Calculated properties

Li4ZrPbO6 [No. 5] / r²SCAN / average electron effective mass: 0.72 m₀
WMoSe2Te2 [No. 156], bismuth incorporated on the tungsten sublattice (Bi_W), biaxial ε∥ = +2.25% on (0001), doping level 1/4 / r2SCAN+rVV10 (remark: doubtful: it includes the strain energy of another functional's geometry) / substitution energy: 3.89 eV
MgAl2, (0001) thin film, ≈7-Å-thick layer, film plane {111} in the underlying cubic frame / GGA-PBE (remark: doubtful) / DOS within ~0.2 eV of EF: 0.606 states/eV per atom
FeCo4 [Immm], (001) surface, 18.9 Å film / vdW-DF-cx / magnetization M: 1.82 Bohr magnetons per atom
In3SbS2Se4 [No. 8], arsenic incorporated on the selenium sublattice (As_Se) (site 4 of 4), dopant: As, 25% / PBE+D3(BJ) (remark: doubtful) / total magnetic moment per cell: 0.240 Bohr magnetons / maximum site-projected spin moment: 0.042 Bohr magnetons
cadmium(II) chloride (CdCl2) [No. 166], 2D slab, 2-layer slab / PBEsol+D3(BJ) / theoretical bandgap energy: 3.76 eV; vs experimental value: bulk CdCl2 (R-3m): band gap 6.4 eV (single crystal, near-normal-incidence reflectance)
TiMoN2 [No. 164] / LDA / DOS within ~0.2 eV of EF: 0.291 states/eV per atom / Fermi velocity averaged over the Fermi surface: 3.567 10⁵ m/s
HfTaN2(11-20) slab [No. 187], 4.6 Å slab / PET-OMat-S (machine-learned potential) / surface energy per unit area: 2.11 J m-2